Compound  Space group  System  Theory  Remark  Result  experiment
tetragonal ordered MnIn0.5Ga0.5  P4/mmm  constrained to the Ti2InGa lattice  HISS  -  net magnetic moment 2.1 μB/atom  -
trigonal PtMoS3Te  P3m1  -  r²SCAN+rVV10  -  lowest optical phonon at the zone centre (negative if imaginary) 25.58 cm⁻¹  -
orthorhombic HfGe3O8  Cmmm  -  LDA  -  formation energy -2.4 eV/atom  -
monoclinic CdZnMg4S6  C2/m  at p = 20 GPa  r²SCAN  without LO-TO splitting  highest zone-center phonon frequency 454 cm-1  -
ScHfNi  P4/nmm  on the lattice of YHfNi  HSE06  -  density of states within about 0.2 eV of the Fermi level 0.737 states/eV per atom  -
tetragonal CuAcOTe  P4/nmm  ε_biax = +2% in the (001) plane, all other strains zero  PBEsol  without LO-TO splitting  highest zone-center phonon frequency 380 cm-1  -
rhombohedral ZnCuBa2  R3m  -  HSE06+D3(BJ)  -  lowest optical phonon at the zone centre (negative if imaginary) 39.73 cm⁻¹  -
tetragonal CaSiN2  I-42d  -  PET-MAD-S 1.6 (machine-learned potential)  -  elastic constant C44 110.9 GPa; Poisson's ratio (Hill average) 0.281; longitudinal speed of sound in a polycrystal 8.502 km/s; transverse speed of sound in a polycrystal 4.692 km/s; elastic Debye temperature 679.5 K  -
hexagonal ordered CaSe0.5Te0.5  P-6m2  -  r²SCAN  -  formation energy -1.9 eV/atom  -
cubic Mo2TaTi  F-43m  -  vdW-DF3-opt2  -  density of states within about 0.2 eV of the Fermi level 1.086 states/eV per atom; mean Fermi velocity 5.227 10⁵ m/s  -
monoclinic As  C2/m  -  optB88-vdW  -  volume 24 Å³/atom  As (R-3m): volume 21.53 Å³/atom (diffraction)
monoclinic Hg3NCl3  Pm  -  SOGGA  doubtful  theoretical smallest direct gap 0.709 eV  -
rhombohedral Rb3TeO3F3  R3  -  HSE12s+SOC  -  theoretical smallest direct gap 5.053 eV  -
Mo2W2Se7S  Cm  -0.5% uniaxial strain along [001]  r²SCAN+rVV10+SOC  -  theoretical band gap 0.9 eV  -
L12 Ir3Ta  -  at p = 4 GPa  HISS  -  lowest optical phonon at the zone centre (negative if imaginary) 138.3 cm⁻¹  -
In2AlGaSbAs3  Cm  -  PBEsol  -  formation energy -0.2 eV/atom  -
monoclinic Zn7S2Se2Te3  C2/m  -  MACE-MPA-0 (machine-learned potential)  -  lowest optical phonon at the zone centre (negative if imaginary) -98.32 cm⁻¹  -
orthorhombic ordered Ta0.5Nb0.5Pd2  Pmmm  -  HSE06  -  density of states within about 0.2 eV of the Fermi level 0.485 states/eV per atom  -
Zn3In  R-3m  -  HSE06  doubtful: it includes the strain energy of another functional's geometry  formation energy 0.1 eV/atom  -
hexagonal La2O3  P-3m1  -  r²SCAN  -  volume 16 Å³/atom  La2O3 (Ia-3): volume 18.62 Å³/atom (diffraction)
TiMnRhSn  F-43m  -  HSE06  -  theoretical smallest direct gap 1.369 eV; hole mass (harmonic mean over directions) 0.397 m_e; shear modulus (Hill average) 122.1 GPa; Young's modulus (Hill average) 305.0 GPa; elastic constant C11 345.2 GPa; elastic constant C12 130.7 GPa  -
Hf2CS MAX phase  P63/mmc  -  r²SCAN  -  resistivity from phonons at 300 K (in the basal plane) 11.75 μΩ cm; resistivity from phonons at 300 K (along c) 23.69 μΩ cm; electron-phonon coupling constant λ 0.154; electrons' mean free path at 300 K 22.06 nm  -
AcSBr  P4/nmm  -2.4% uniaxial strain along [001]  r²SCAN  without LO-TO splitting  highest zone-center phonon frequency 250 cm-1  -
AgBO2  I-42d  -  HSE12s  -  theoretical band gap 3.2 eV  -